First-principles data

Task: estimate the PBE result for GdGeKS4 (P21).
Answer: largest atomic magnetic moment 6.90 Bohr magnetons, magnetization 0.00 T and energy by which FM order is favored over the best competing order -1 meV per magnetic atom

Task: estimate the PBE0 result for CuFHO (Pna21).
Answer: largest atomic magnetic moment 0.78 Bohr magnetons, magnetization 0.00 T and energy by which FM order is favored over the best competing order -8 meV per magnetic atom

Task: estimate the r2SCAN+U result for Rb2CrVF6 (I4/mmm).
Answer: largest atomic magnetic moment 3.13 Bohr magnetons, magnetization 0.00 T and energy by which FM order is favored over the best competing order -21.6 meV per magnetic atom

Q: What does r2SCAN give for Co2Fe3Ga (P-3m1)?
A: The largest atomic magnetic moment is 2.90 Bohr magnetons, the magnetization is 1.84 T, the magnitude of the spin polarization at the Fermi level is 38 % and the energy by which FM order is favored over the best competing order is 97 meV per magnetic atom.

Q: What does PBE give for F7KMn2 (C2/c)?
A: The largest atomic magnetic moment is 3.33 Bohr magnetons, the magnetization is 0.59 T and the energy by which FM order is favored over the best competing order is 13 meV per magnetic atom.

Q: What does r2SCAN+U give for FeHfO3 (Cc)?
A: The largest atomic magnetic moment is 3.39 Bohr magnetons, the magnetization is 0.00 T and the energy by which FM order is favored over the best competing order is -22 meV per magnetic atom.

Task: estimate the r2SCAN result for Mn2GeSiTe6 (P31m).
Answer: largest atomic magnetic moment 4.18 Bohr magnetons, magnetization 0.31 T, magnitude of the spin polarization at the Fermi level 100 % and energy by which FM order is favored over the best competing order 29 meV per magnetic atom

In experiments on CrO4V (Cmcm), the ordered moment is 2.1 μB (powder, for Cr, 4.2 K, low-resolution neutron diffraction).
Q: What does r2SCAN give for CrO4V (Pnc2)?
A: The largest atomic magnetic moment is 2.30 Bohr magnetons, the magnetization is 0.60 T and the energy by which FM order is favored over the best competing order is 13 meV per magnetic atom.